{"formula": "rhombohedral Mo4Nb", "sg": "R-3m, #166", "xc": "GGA-PBEsol", "cell volume per atom [Å³/atom]": 16.2}
{"formula": "Ge3Si", "sg": "P3m1", "xc": "r²SCAN", "cell volume per atom [Å³/atom]": 22.0}
{"formula": "cubic InCa3", "sg": "Fm-3m, #225", "case": "ε_biax = +1.5% in the (111) plane", "xc": "GGA-PBE", "cell volume per atom [Å³/atom]": 33.7}
{"formula": "BaSrCd10", "sg": "P6/mmm", "xc": "GGA-PBEsol", "cell volume per atom [Å³/atom]": 24.5}
{"formula": "fluorite CdF2", "sg": "Fm-3m", "xc": "r²SCAN", "cell volume per atom [Å³/atom]": 13.1, "experiment": "volume 13.03 Å³/atom (diffraction)"}
{"formula": "trigonal CdHgSe2", "sg": "P3m1, #156", "case": "pressurized to 3 GPa", "xc": "Stillinger-Weber (force field)", "cell volume per atom [Å³/atom]": 26.5}
{"formula": "orthorhombic CoFeB2", "sg": "Pmn2_1, #31", "xc": "GGA-PBEsol", "cell volume per atom [Å³/atom]": 7.6}
{"formula": "h-scandium nitride", "xc": "SevenNet-l3i5 (machine-learned potential)", "cell volume per atom [Å³/atom]": 13.6, "experiment": "ScN (Fm-3m): volume 11.46 Å³/atom (diffraction)"}